Computed values

Calculations on Pb3ZrSn2O9 (space group Cm) with GGA-PBEsol yield an E$_{form}$ of -1.82 eV per atom.

With MACE-MPA-0 (machine-learned potential), we obtain for a neutral Te-on-S antisite (site 3 of 4) in HfSTe (space group P3m1) (36-atom cell, from the pure elements) (remark: doubtful: it includes the strain energy of another functional's geometry) a ΔE$_f$ of 1.40 eV.

With r²SCAN, we obtain for a (100) slab of LaScTe (space group P4/nmm, #129) (4.4-Å-thick slab) a surface energy of 0.93 J/m^2.

Calculations on Si replacing Sb in famatinite Cu$_3$SbS$_4$ (1 out of 4) with GGA-PBEsol yield an energy of substitution of -1.71 eV.

Calculations on a two-dimensional crystal of ScInSe$_3$ (space group P3m1, #156) (1 monolayer) with r2SCAN+D3(BJ) yield a mean NN distance of 2.577 Å, a geometric thickness (center to center of the outermost atoms) of 6.641 Å and a lattice parameter a of 3.990 Å.

Measurements on PbSe (Fm-3m) find an electron affinity of 4.2 eV. Calculations on a two-dimensional crystal of PbSe (space group Cmcm, #63) (2-layer stack) with GGA-PBE yield a CBM depth below vacuum of 3.35 eV.

In experiments on Bi2Se3 (R-3m), the band gap is 0.27 eV (tetradymite, 298 K). Calculations on rhombohedral Bi2Se3 (space group R-3m) with PBEsol+D3(BJ) (remark: doubtful: the gap is so narrow that the bands may be crossed or inverted) yield a computed min. direct gap of 0.054 eV.

Calculations on Cs3RbH4 (space group Pm-3m) with PBE+D3 yield an incompressibility of 9 GPa.

Measurements on SrF2 (Fm-3m) find a volume of 15.54 Å³/atom (diffraction). With PET-MAD-S 1.6 (machine-learned potential), we obtain for fluorite-type SrF$_2$ a volume per atom of 16.2 A^3/atom.

Calculations on a substitutional Co impurity in Mn (space group Fm-3m, #225) (1 out of 27) with PET-OMat-S (machine-learned potential) yield an energy of substitution of -0.11 eV.

Calculations on Ga$_3$Al$_4$PAs$_6$ (space group Cm, #8) with GGA-PBE yield an E$_{form}$ of -0.44 eV per atom.

With optB88-vdW, we obtain for a (10-10) slab of LiSbTe$_2$ (space group P-3m1, #164) (14.8-Å-thick slab) a computed min. direct gap of 0.841 eV.

With MACE-MPA-0 (machine-learned potential), we obtain for K$_3$RbPd$_6$Te$_8$ (space group C2, #5) an E$_{form}$ of -0.63 eV per atom.

Calculations on a neutral Zr monovacancy in tetragonal ZrOS (space group P4/nmm, #129) (24-atom cell, chemical potentials of the pure elements) with r²SCAN yield a ΔE$_f$ of 11.53 eV.

Calculations on neutral Ga on the Hf site in Hf$_3$Ti$_2$Ga$_3$ (space group P6$_3$/mcm, #193) (32-atom supercell) with GGA-PBEsol yield a DOS within ~0.4 eV of E$_F$ of 0.826 states/eV per atom.

With LAK, we obtain for a sheet of Bi2BrCl2I3 (remark: doubtful) a CBM depth below vacuum of 3.82 eV.

With GGA-PBE, we obtain for BaSrIn2O5 (space group Cm) a m$_e$* of 0.27 m_e.

With GGA-PBE, we obtain for LaCu$_2$Si$_2$ (space group I4/mmm, #139) a DOS within ~0.4 eV of E$_F$ of 0.279 states/eV per atom.

With GGA-PBEsol, we obtain for a (101) slab of RhPb$_2$ (space group I4/mcm, #140) (4.4-Å-thick slab) a DOS within ~0.2 eV of E$_F$ of 0.811 states/eV per atom.

With PBE+D3(BJ), we obtain for GaAl$_2$InO$_6$ (space group Pm, #6) (remark: doubtful: it includes the strain energy of another functional's geometry) an E$_{form}$ of -2.31 eV per atom.

Calculations on Bi substituting for Se in ZrSnS2Se2 (space group P2/m) (1 in 8) with PET-OMat-S (machine-learned potential) (remark: doubtful: it includes the strain energy of another functional's geometry) yield an energy of substitution of 1.32 eV.

With MACE-MPA-0 (machine-learned potential), we obtain for HfSnO$_4$ (space group P2/c, #13) an E$_{form}$ of -2.72 eV per atom.

With GGA-PBEsol, we obtain for epsilon-Ti2N (space group P42/mnm) a DOS within ~0.4 eV of E$_F$ of 0.503 states/eV per atom.

With LDA, we obtain for Mg$_2$CdC$_3$N$_6$ (space group C2/m, #12) a computed energy band gap of 2.76 eV.